rhombohedral ScInB2O6 (space group R-3), -2.4% axial strain in the [1-100] direction; PBEsol; mean atomic volume: 10.2 A^3/atom
monoclinic ordered HfSi0.75Ge0.25 (space group P2/m); r2SCAN; mean atomic volume: 17.9 A^3/atom
rhombohedral Hf4TiCN4 (space group R3m); SevenNet-l3i5 (machine-learned potential); mean atomic volume: 11.5 A^3/atom
rhombohedral ordered Si0.5Ge0.5 (space group R3m), (11-20) biaxial strain, ε = -1%; PBEsol; mean atomic volume: 21.0 A^3/atom
orthorhombic CdHg2Te3 (space group Imm2), (001) biaxial strain, ε = -1.2%; PBEsol; mean atomic volume: 34.2 A^3/atom
hexagonal ordered Pt2Si0.5Ge0.5 (space group P-6m2); MACE-MPA-0 (machine-learned potential); mean atomic volume: 15.3 A^3/atom
monoclinic BeCd2ZnSe4 (space group Pm); revPBE; mean atomic volume: 25.9 A^3/atom
rhombohedral GdScTe2 (space group R-3m), +0.8% axial strain in the [1-100] direction; PET-OMat-S (machine-learned potential); mean atomic volume: 28.1 A^3/atom
rock-salt ScN (space group Fm-3m); PET-MAD-S 1.6 (machine-learned potential); mean atomic volume: 11.2 A^3/atom; vs measured: volume 10.94 Å³/atom (diffraction)
rhombohedral Li2CdZnF6 (space group R3), (11-20) biaxial strain, ε = -1%; SevenNet-l3i5 (machine-learned potential); mean atomic volume: 11.6 A^3/atom
cubic Cu2O (space group Pn-3m), pressurized to 2 GPa; rigid-ion Morse (force field); mean atomic volume: 12.8 A^3/atom; vs measured: Cu2O (Pn-3m) at ambient pressure: volume 12.96 Å³/atom (diffraction)
YLuO3 (space group P3m1); SevenNet-0 (machine-learned potential); mean atomic volume: 13.3 A^3/atom